DFT results

Calculations on the (111) surface of Co (space group Fm-3m) (4.0 Å film) with DFT-PBE (remark: doubtful) yield an electronic DOS in a window of about ±0.2 eV centered on the Fermi energy of 3.085 states/eV per atom. Calculations on the (101) surface of SrCo2Ge2 (space group I4/mmm) (11.2 Å film) with DFT-PBE yield an electronic DOS in a window of about ±0.2 eV centered on the Fermi energy of 0.636 states/eV per atom. With DFT (r2SCAN), we obtain for a neutral carbon monovacancy (V_C) in Si₅C (space group I4̄m2, tetragonal) (54-atom simulation cell, Si-rich chemical potentials) (remark: doubtful: the reference from which the result counts may be unsound) a ΔE_f of 2.4 eV. Calculations on the (100) surface plane of tantalum(V) oxide (Ta₂O₅) (space group Pmmn, orthorhombic) (thickness t = 7.7 Å) with DFT-PBE yield a theoretical smallest direct gap of 2.974 eV. When bulk Ta2O5 (Amm2) is measured, the band gap is 4.0 eV (powder, diffuse reflectance).